First-principles data

## Heusler MnFe$_2$Ga
PBEsol results
remark: not the ground state
minimum optical phonon frequency ω$_{min}$ at the Γ point (imaginary modes negative): 234.3 1/cm

## ZrSe$_3$ (zirconium triselenide) (P2$_1$/m, no. 11), -3% biaxial strain in the (001) plane
r²SCAN+D3(BJ) results
length of lattice vector a: 5.265 Å
lattice constant b: 3.646 Å
c: 9.618 Å
crystallographic density D$_x$: 5.950 g/cc
average nearest-neighbor distance: 2.535 Å
shortest bond length from Zr to its first coordination sphere: 2.719 Å
lab value: ZrSe3 (P21/m): a = 5.411, b = 3.749, c = 9.44 Å (on the paper's own axes)

## AgIn$_4$ (C2/m, no. 12)
PBEsol results
minimum optical phonon frequency ω$_{min}$ at the Γ point (imaginary modes negative): 32.13 1/cm

## Ti2VMoN2 (Imm2)
TM results
remark: doubtful: it includes the strain energy of another functional's geometry
E$_{form}$: -1.0 eV per atom